{"formula": "monoclinic NaLaNb4O12", "sg": "Pm", "xc": "DFT (r2SCAN)", "V/N [Å3/atom]": 13}
{"formula": "rhombohedral Mg3TiN3F", "sg": "R3m", "xc": "DFT (r2SCAN)", "V/N [Å3/atom]": 10}
{"formula": "cubic Cs2KAlBr6", "sg": "Fm-3m", "xc": "r2SCAN+rVV10", "V/N [Å3/atom]": 34}
{"formula": "rhombohedral Ca4N2IBr", "sg": "R-3m", "xc": "DFT (r2SCAN)", "V/N [Å3/atom]": 22}
{"formula": "tetragonal BaTlInGa2", "sg": "I-4m2", "xc": "DFT-PBEsol", "V/N [Å3/atom]": 26}
{"formula": "NaCuS4", "sg": "P2/m", "xc": "DFT (r2SCAN)", "V/N [Å3/atom]": 19}
{"formula": "gamma-germanium monoselenide", "sg": "P6_3mc", "xc": "rev-vdW-DF2", "V/N [Å3/atom]": 24, "measured": "GeSe (Pnma): volume 22.91 Å³/atom (diffraction)"}
{"formula": "monoclinic technetium trioxide fluoride", "sg": "P2_1/c", "xc": "r2SCAN+rVV10", "V/N [Å3/atom]": 13, "measured": "volume 13.40 Å³/atom (158 K, diffraction)"}
{"formula": "monoclinic TiP2S7", "sg": "C2", "xc": "r2SCAN+rVV10", "V/N [Å3/atom]": 25}
{"formula": "PrPd2Ag7", "sg": "P4/mmm", "xc": "DFT (r2SCAN)", "V/N [Å3/atom]": 18}
{"formula": "cubic HfZrTc4", "sg": "F-43m", "xc": "DFT-PBEsol", "V/N [Å3/atom]": 17}
{"formula": "monoclinic OsSbP", "sg": "P2_1/c", "xc": "DFT (r2SCAN)", "V/N [Å3/atom]": 18}
{"formula": "orthorhombic bromine(I) fluoride", "sg": "Pnma", "xc": "r2SCAN+rVV10", "V/N [Å3/atom]": 22}
{"formula": "tetragonal Ir3Pt4Cu2", "sg": "I4/mmm", "xc": "r2SCAN+rVV10", "V/N [Å3/atom]": 14}
{"formula": "tetragonal HgCdGeSe4", "sg": "I-4", "xc": "r2SCAN+rVV10", "V/N [Å3/atom]": 26}
{"formula": "orthorhombic KSmHf2O6", "sg": "Pmn2_1", "xc": "DFT (r2SCAN)", "V/N [Å3/atom]": 13}
{"formula": "wurtzite ZnO", "sg": "P63mc", "xc": "DFT-PBEsol", "V/N [Å3/atom]": 12, "measured": "volume 11.90 Å³/atom (298 K, diffraction)"}
{"formula": "orthorhombic Sm4O4S3", "sg": "Amm2", "xc": "DFT (r2SCAN)", "V/N [Å3/atom]": 18}
{"formula": "cubic SrLaNb2O6", "sg": "Fm-3m", "xc": "DFT (r2SCAN)", "V/N [Å3/atom]": 13}
{"formula": "rhombohedral BaLuTe2", "sg": "R-3m", "xc": "DFT (r2SCAN)", "V/N [Å3/atom]": 34}
{"formula": "hexagonal platinum monoboride", "sg": "P6_3/mmc", "xc": "DFT (r2SCAN)", "V/N [Å3/atom]": 12}
{"formula": "trigonal Mo3O6(BO3)2", "sg": "P31m", "xc": "DFT (r2SCAN)", "V/N [Å3/atom]": 15}
{"formula": "BaCa2Bi2", "sg": "P-3m1", "xc": "r2SCANh", "V/N [Å3/atom]": 41}
{"formula": "triclinic CsNaB2Se6", "sg": "P1", "xc": "r2SCAN+rVV10", "V/N [Å3/atom]": 26}